DFT results

HgTe [P3221], Co substituting for Hg, 16.7% Co; HSE; calculated HOMO-LUMO gap 0.000 eV
calcium stannate [No. 14], neutral O vacancy (V(O)) (next to 2 Ca and 2 Sn), 40-atom supercell; HSE; calculated largest gap near EF 2.590 eV; calculated HOMO-LUMO gap 2.590 eV; vs experimental value: undoped CaSnO3 (Pnma): band gap = 4.6 eV (powder, diffuse reflectance)
HgTeCl [No. 2]; r²SCAN+D3(BJ); lattice constant a 4.601 Å; lattice parameter b 6.218 Å; c lattice constant 7.101 Å; theoretical density 6.429 g/cm^3; average nearest-neighbor distance ⟨dNN⟩ 2.616 Å; mean interlayer spacing ⟨d⟩ 5.749 Å
Sr2Ca2In2N [I41/amd], (110) surface, 5.5 Å film; MACE-MPA-0 (machine-learned potential); surface energy σ 0.68 J/m²
MoCoNi2 [No. 63]; OFR2; density of states N(E) averaged over approximately EF ± 0.2 eV 0.875 states/eV per atom
IrRh3Cu3 (0001) surface [No. 176], 4.3 Å thick layer; r²SCAN+SOC; density of states N(E) averaged over approximately EF ± 0.2 eV 1.193 states/eV per atom
Na2SrO2 (11-20) surface [No. 164], 9.4 Å thick layer; r²SCAN; calculated minimum direct energy gap 2.272 eV
Pt2GeSn [Pmmn], (100) surface, 7.9 Å film; r²SCAN; surface energy σ 1.09 J/m²
TiCo3 [P63/mmc], (0001) surface, 10.3 Å film; r²SCAN (remark: doubtful); surface energy σ 2.39 J/m²
SnTaVS6 [Cm], sheet, 2 layers; HSE06+D3(BJ); net spin moment 0.22 μB per atom
zinc-blende BP [F-43m]; HSE; calculated minimum direct energy gap 4.360 eV; vs experimental value: BP (F-43m): smallest direct gap = 4.25 eV (film, photo- and electroreflectance)
orthorhombic perovskite zinc metagermanate; HSE; calculated largest gap near EF 3.967 eV; calculated HOMO-LUMO gap 3.967 eV
Sc4RuIr3 [No. 139], neutral Ru-on-Ir antisite (Ru(Ir)) (site 2 of 2), 32-atom supercell; r²SCAN+D3(BJ)-ATM+SOC; density of states N(E) averaged over approximately EF ± 0.4 eV 0.329 states/eV per atom
CsGeBiBr6 [P312], Se substituting for Br, 1 in 18; r²SCAN; total magnetic moment per cell 0.999 μB; largest on-site spin moment 0.250 μB
LaCoIn5 [No. 123]; GGA-PBEsol; density of states N(E) averaged over approximately EF ± 0.4 eV 0.474 states/eV per atom
Co2Ni3Al3 [No. 38]; r²SCAN (remark: doubtful: it includes the strain energy of another functional's geometry); heat of formation -0.46 eV per atom
La8SiSb5 [No. 82], neutral interstitial N atom (N(i)), pure-element reservoirs, 28-atom supercell; MACE-MPA-0 (machine-learned potential); E_form -1.61 eV
Zr2Sn3S5Se5 [No. 8], ultrathin sheet, 2 layers thick; DFT-LDA; calculated Eg 0.00 eV
La4Zn2O (001) surface [No. 139], 21.8 Å thick layer; r²SCAN; average nearest-neighbor distance ⟨dNN⟩ 2.673 Å; film thickness measured between the outermost atomic centers 19.64 Å; minimum nearest-neighbour distance 2.386 Å
NiS6F2 [No. 12]; rVV10 (remark: not the ground state; doubtful); me* 3.27 mₑ
SnGe3Te4 [No. 38]; rVV10 (remark: doubtful: it relaxed to a cell whose proportions differ from the given one's by over 8%); density of states N(E) averaged over approximately EF ± 0.4 eV 0.243 states/eV per atom; maximum zone-centre phonon frequency ω_max of the modelled cell 151.7 cm^-1; formation energy referenced to the I4/mmm phases of GeTe and SnTe 7.901 meV atom⁻¹
Pb4SSe2Te [R3m]; optPBE-vdW (remark: doubtful); me* 0.14 mₑ
CsScMnBr6 [No. 149]; rSCAN; calculated largest gap near EF 3.039 eV; calculated HOMO-LUMO gap 3.039 eV
Ga6P5Sb [No. 8]; HSE; lattice constant a 6.813 Å; lattice parameter b 11.81 Å; c lattice constant 6.884 Å; theoretical density 4.411 g/cm^3; average nearest-neighbor distance ⟨dNN⟩ 2.336 Å; lattice angle β of the conventional cell 109.1 °
V3GaC [No. 63]; PBEsol+DMFT; maximum long-time d-shell magnetic moment in the paramagnetic phase 0.187 μB; instantaneous d-shell moment (maximum over sites) 1.846 μB; effective mass enhancement 1.311
KNaSmTaO5 [No. 129]; CAM-B3LYP (remark: doubtful); calculated largest gap near EF 7.569 eV; calculated HOMO-LUMO gap 7.569 eV
TaNbCAs [No. 187]; r²SCAN; density of states N(E) averaged over approximately EF ± 0.4 eV 0.322 states/eV per atom
Sc6RuBi2 [No. 189], neutral Bi vacancy (V(Bi)), pure-element reservoirs, 27-atom supercell; r²SCAN+SOC (remark: doubtful: it includes the strain energy of another functional's geometry); E_form 3.33 eV
RbMoPO5Cl (100) surface [No. 129], 6.5 Å thick layer; PBEsol+SOC; largest on-site spin moment 0.828 μB; largest orbital moment magnitude on any atom 0.030 μB
Nb5GaSn2 [C2/c]; PET-MAD-S 1.6 (machine-learned potential); heat of formation -0.31 eV per atom
Cu4ICl3 [No. 215]; SevenNet-0 (machine-learned potential); transverse sound velocity vt of the polycrystalline aggregate 1.472 km s⁻¹; Debye characteristic temperature from elastic data 178.1 K
InAl5P2As4 [No. 1], neutral Al-on-As antisite (Al(As)) (site 1 of 4), pure-element reservoirs, 24-atom supercell; DFT-LDA (remark: doubtful: it includes the strain energy of another functional's geometry); E_form 3.48 eV